[r2SCAN] ilmenite-type magnesium metagermanate (space group R-3): cell volume per atom = 10 Å³ per atom; vs measured: volume = 9.67 Å³/atom (diffraction)
[PET-MAD-S 1.6 (machine-learned potential)] Nb3Hf5 (space group Pm): cell volume per atom = 21 Å³ per atom
[LDA] Li5SbO5 (space group C2/m): cell volume per atom = 10 Å³ per atom; vs measured: volume = 9.64 Å³/atom (diffraction)
[PBEsol] cubic perovskite PbSnO3 (space group Pm-3m), at 3 GPa: cell volume per atom = 13 Å³ per atom; vs measured: PbSnO3 (Fd-3m) at ambient pressure: volume = 15.39 Å³/atom (diffraction)
[SevenNet-0 (machine-learned potential)] SnZrPb2O6 (space group Pmm2), [100] axis strained uniaxially by -1.5%: cell volume per atom = 15 Å³ per atom
[PBE] RhRu (space group R-3m), under biaxial strain of -2.25% in the (11-20) plane: cell volume per atom = 13 Å³ per atom
[PBE] Li2PtGa (space group F-43m): cell volume per atom = 14 Å³ per atom; vs measured: volume = 13.97 Å³/atom (diffraction)
[r2SCAN] cubic perovskite cesium cadmium bromide: cell volume per atom = 34 Å³ per atom; vs measured: volume = 30.28 Å³/atom (diffraction)
[vdW-DF-cx] Ta2ZrC3 (space group Immm): cell volume per atom = 12 Å³ per atom
[PET-OMAD-S+D3(BJ) (machine-learned potential)] Hg2STe (space group P-4m2): cell volume per atom = 29 Å³ per atom
[PET-OMat-S (machine-learned potential)] AlIn5Sb6 (space group Immm): cell volume per atom = 28 Å³ per atom
[PET-OMat-S (machine-learned potential)] cadmium indium sulfide (space group Ama2): cell volume per atom = 27 Å³ per atom; vs measured: CdIn2S4 (Fd-3m): volume = 22.48 Å³/atom (diffraction)
[SevenNet-l3i5 (machine-learned potential)] BiTi2LaO6 (space group Cm): cell volume per atom = 13 Å³ per atom
[PBEsol] PtRu (space group P-6m2), P = 6 GPa: cell volume per atom = 14 Å³ per atom
[PET-OMat-S (machine-learned potential)] bismuth oxyselenide (space group I4/mmm), [001] axis strained uniaxially by -0.75%: cell volume per atom = 19 Å³ per atom; vs measured: unstrained Bi2O2Se (I4/mmm): volume = 18.49 Å³/atom (diffraction)
[r2SCAN] Sr3SiSe (space group P3m1): cell volume per atom = 35 Å³ per atom
[GFN1-xTB (tight binding)] ordered Ga0.75Al0.25P0.75Sb0.25 (space group P3m1), under biaxial strain of -3% in the (10-10) plane: cell volume per atom = 23 Å³ per atom
[PBEsol] tantala (space group Cmmm), [100] axis strained uniaxially by +1.6%: cell volume per atom = 14 Å³ per atom; vs measured: unstrained Ta2O5 (Pmmm): volume = 12.73 Å³/atom (diffraction)
[PBE] MgSiSb2 (space group Pna21): cell volume per atom = 31 Å³ per atom
[r2SCAN] hafnium silicate (space group P63mc) (remark: doubtful): cell volume per atom = 23 Å³ per atom; vs measured: HfSiO4 (I41/amd): volume = 10.73 Å³/atom (diffraction)
[PBEsol] Zn2HfSr (space group P4/mmm), [001] axis strained uniaxially by +1%: cell volume per atom = 21 Å³ per atom
[PBEsol] AgCu5Sn2 (space group Pm), +2% biaxial strain in the (010) plane: cell volume per atom = 15 Å³ per atom
[PBE+D3(BJ)] WNbS3Se (space group P3m1), under biaxial strain of -1.6% in the (0001) plane: cell volume per atom = 18 Å³ per atom
[LDA] AlB5N6 (space group Cm), under biaxial strain of +2.4% in the (001) plane: cell volume per atom = 7 Å³ per atom
[r2SCAN] PdTi2ZrSi4 (space group Pmmm): cell volume per atom = 15 Å³ per atom
[PET-OMAD-S (machine-learned potential)] cubic boron arsenide: cell volume per atom = 14 Å³ per atom; vs measured: volume = 13.63 Å³/atom (diffraction)
[PBEsol] Zn5CdO6 (space group Cm), [001] axis strained uniaxially by +0.8%: cell volume per atom = 13 Å³ per atom
[SevenNet-l3i5 (machine-learned potential)] Ta2Se5 (space group Cmmm), P = 2 GPa: cell volume per atom = 27 Å³ per atom
[PBEsol] Cs4F2ICl (space group P4/m): cell volume per atom = 35 Å³ per atom
[PBEsol] rock-salt gallium phosphide (space group Fm-3m): cell volume per atom = 16 Å³ per atom; vs measured: GaP (F-43m): volume = 20.24 Å³/atom (diffraction)
[PBE] Zn2As3I (space group C2/c): cell volume per atom = 24 Å³ per atom
[EAM (force field)] CoPt (space group Pm-3m), at 4 GPa: cell volume per atom = 12 Å³ per atom; vs measured: CoPt (P4/mmm) at ambient pressure: volume = 13.34 Å³/atom (diffraction)